First-principles data

Task: estimate the HSE06 result for SnPb3SSe3 in R3m, rhombohedral (remark: doubtful: it includes the strain energy of another functional's geometry).
Answer: formation energy from the elements -0.53 eV per atom

Task: estimate the rVV10 result for WNb3SSe7 in P3m1, trigonal.
Answer: calculated E_g 0.00 eV

Task: estimate the PBEsol result for CsRbLi4F6 in Cmmm, orthorhombic.
Answer: atomic volume 12.8 Å3/atom

Q: What does CHGNet 0.3.0+D3(BJ) (machine-learned potential) give for Cs2KMoBrF5 in I4mm, tetragonal (+3% biaxial strain parallel to (001))?
A: The atomic volume is 24.4 Å3/atom.

Task: estimate the PBEsol result for cuprite Cu2O (-3% uniaxial deformation along [110]).
Answer: atomic volume 12.5 Å3/atom
Experiment gives unstrained Cu2O (Pn-3m) a volume of 12.96 Å³/atom (diffraction).

Task: estimate the HSE06 result for ZrTa in P4/nmm, tetragonal.
Answer: density of states within about 0.2 eV of the Fermi energy 1.009 states/eV per atom, mean carrier speed at the Fermi energy 4.319 10⁵ m/s, Hill-averaged shear modulus G_H 55.26 GPa, Hill-averaged Young's modulus 144.3 GPa, C11 201.4 GPa and C12 84.03 GPa

Q: What does PBEsol give for Sc2O2Se in P-3m1, trigonal?
A: The formation energy from the elements is -3.02 eV per atom.

Task: estimate the vdW-DF2 result for LaAl3 in Pm-3m, cubic.
Answer: total-energy difference E − E_P63/mmc 175.5 meV atom⁻¹